Task: estimate the GGA-PBEsol result for the (010) surface of TaNbW2Si8 (Cmm2) (8.0 Å film).
Answer: surface energy 2.4 J/m²

Task: estimate the GGA-PBE result for a (11-20)-oriented GeSnSTe surface (R3m) (4.2 Å thick).
Answer: computed band gap 1.1 eV

Task: estimate the PBE+D3(BJ) result for a sheet of ZrSSe (P3m1) (number of layers: 1).
Answer: cleavage energy 0.4 J/m²

Q: What does r²SCAN give for a (0 0 1)-oriented Pb3SSe2 surface (Immm) (12.8 Å thick)?
A: The mean distance to the nearest neighbour is 2.852 Å, the distance between the film's outermost nuclei is 10.79 Å and the shortest distance between two atoms is 2.774 Å.

Task: estimate the r2SCAN+D3(BJ) result for Sb2Se2Te (R-3m).
Answer: volume 29 Å³ per atom
Experiment gives Sb2Se2Te (R3m) a volume of 28.79 Å³/atom (diffraction).

Q: What does r²SCAN give for Al3Hf (C2/m)?
A: The density of states within about 0.4 eV of the Fermi level is 0.251 states/eV per atom.

Q: What does PET-OMat-S (machine-learned potential) give for ZnCdSeS (I2_12_12_1)?
A: The energy of mixing from CdZnS2 and CdZnSe2 in the P-4m2 structure is 4.055 meV/atom.

Task: estimate the PBE+D3(BJ) result for a neutral S vacancy (site 3 of 5) in WMo3S5Se3 (Pm) (24-atom cell, from the pure elements).
Answer: formation energy 3.4 eV

Task: estimate the GGA-PBEsol result for a neutral vacant Li site (VLi) (site 1 of 2) in NbTaLi2O6 (R3) (40-atom cell, μ_i = μ_i(pure element)).
Answer: formation energy 5.2 eV

Task: estimate the GGA-PBEsol result for the (11-20) surface of HgZnSe2 (P3m1) (8.3 Å film).
Answer: electron affinity 4.4 eV

Task: estimate the r²SCAN result for Ta2W2S3Te3Se2 (P3m1) (remark: doubtful: it includes the strain energy of another functional's geometry).
Answer: energy of mixing from W2Ta2S3Se5 and W2Ta2S3Te5 in the P3m1 structure 10.32 meV/atom

Task: estimate the GGA-PBE result for a (10-10)-oriented MoC surface (P6_3/mmc) (7.5 Å thick).
Answer: surface energy 2.2 J/m²

Task: estimate the AM05 result for a neutral vacant P site (VP) (site 2 of 7) in In6GaP7 (R3m) (42 atoms/cell) (remark: doubtful).
Answer: net spin moment of the cell 0.005 μB and largest spin moment on one atom 0.001 μB

Q: What does GGA-PBE give for a (1 0 0)-oriented ThCr2Si2-type Pd2BaAs2 surface (I4/mmm) (9.0 Å thick) (remark: doubtful)?
A: The density of states within about 0.2 eV of the Fermi level is 0.457 states/eV per atom.

Q: What does GGA-PBE give for a (0 1 0)-oriented MgSiSb2 surface (Pna2_1) (4.5 Å thick)?
A: The surface energy is 0.4 J/m².

Q: What does rSCAN give for a sheet of In2SeS (P-3m1) (2L)?
A: The electron affinity is 4.7 eV.